Computed values

B2NP [P-6m2], at 1 GPa by BLYP+D3(BJ) => hole effective mass mh* harmonically averaged over directions 0.125 m_e
tetragonal MgSnZn2O4 [P-42m], +0.8% uniaxial strain along [001] by mBJ (remark: doubtful) => hole effective mass mh* harmonically averaged over directions 2.006 m_e
rock salt magnesia by PBE+D3(BJ) (remark: doubtful) => mean nearest-neighbour distance 2.104 Å, mean distance d_avg of the 2 nearest atoms from the Mg site 2.104 Å
rhombohedral KZn2BO3Cl2 [R32], +1.6% biaxial strain in the (0001) plane, other dimensions held by PET-OMat-S (machine-learned potential) => E_strained − E_unstrained 3.979 meV per atom, direction-averaged in-plane stress σip (positive for tension) 1.808 GPa
monoclinic PbSi3C2Ge2 [Pm], at 20 GPa by DFT-r2SCAN => density of states within about 0.2 eV of the Fermi energy 0.234 states/eV per atom
rhombohedral Bi [R-3m] by DFT (LDA) => mean atomic volume 34 Å³ per atom; vs experiment: volume 35.07 Å³/atom (78 K, diffraction)
rhombohedral BaTa3O6 [R3m] by DFT (LDA) (remark: doubtful: it includes the strain energy of another functional's geometry) => E_form -2.6 eV per atom
Pt2Si [I4/mmm] by MACE-MPA-0 (machine-learned potential) (remark: doubtful) => mean atomic volume 16 Å³ per atom; vs experiment: volume 15.49 Å³/atom (diffraction)
ZnSiN2 [P3m1], +2.4% biaxial strain in the (0001) plane by DFT-PBE => mean atomic volume 11 Å³ per atom
In5GaS6, atomically thin sheet, on the lattice of In5GaSe6 by DFT-PBEsol (remark: doubtful) => ionization energy 6.2 eV
Li2AuP [P63/mmc] by DFT-PBE => density of states within about 0.2 eV of the Fermi energy 0.078 states/eV per atom
rutile-type ruthenium oxide by rSCAN => density of states within about 0.2 eV of the Fermi energy 0.531 states/eV per atom
cubic Al3Au [Pm-3m] by PET-OMat-S (machine-learned potential) => lowest optical phonon frequency at Γ (imaginary shown as negative) 72.57 cm^-1
monoclinic TiPtNi2Si4 [Pm], at 15 GPa by DFT (LDA) => distance from platinum to the furthest atom in its first coordination sphere 2.947 Å, relative volume change -8.167 %
CaB2SnO6 [R-3], at 3 GPa by optB88-vdW => mean atomic volume 11 Å³ per atom; vs experiment: CaB2SnO6 (R-3) at ambient pressure: volume 10.96 Å³/atom (diffraction)
trigonal Sn3SiGe4 [P3m1] by DFT-PBE => density of states within about 0.2 eV of the Fermi energy 0.177 states/eV per atom
orthorhombic tridymite (silicon dioxide) [C222_1], +0.75% uniaxial strain along [100] by TPSS => theoretical smallest direct gap 5.822 eV; vs experiment: unstrained SiO2 (P42/mnm): optical gap 8.75 eV (single crystal, 290 K, optical absorption threshold)
trigonal Ga2AlAsSb2 [P3m1] by DFT (LDA) (remark: doubtful) => second-order elastic constant C44 31.37 GPa, isotropic Poisson ratio (VRH) 0.268, hardness (Vickers, empirical estimate) 4.971 GPa, longitudinal wave velocity of the polycrystalline aggregate 4.493 km s⁻¹, transverse sound velocity vt of the polycrystalline aggregate 2.531 km s⁻¹, Debye temperature ΘD from the average sound velocity 282.6 K
InGa3P4 [R3m] by r2SCAN+rVV10 => hole effective mass mh* harmonically averaged over directions 0.262 m_e
AuCu3-type LuGa3, +1.5% uniaxial strain along [111] by optB88-vdW => density of states within about 0.2 eV of the Fermi energy 0.371 states/eV per atom, ⟨vF⟩ 8.043 10⁵ m/s, E_strained − E_unstrained 1.544 meV per atom, tension-positive uniaxial stress 1.611 GPa
cubic niobium metal (Nb) [Fm-3m] by LAK (remark: doubtful: the cell is unstable against strain in DFT) => second-order elastic constant C11 31.04 GPa, second-order elastic constant C12 216.9 GPa, second-order elastic constant C44 4.20 GPa
monoclinic Li4Nb3V5O16 [Cm] by DFT-r2SCAN => largest local spin magnetic moment μ_spin 2.250 μB
tetragonal Ba3SnTi2O9 [P4/mmm], at 4 GPa by PET-OMat-S (machine-learned potential) => mean atomic volume 13 Å³ per atom
monoclinic Zr8Si7Ge [C2/m] by PET-MAD-S 1.6 (machine-learned potential) => lowest optical phonon frequency at Γ (imaginary shown as negative) -117.2 cm^-1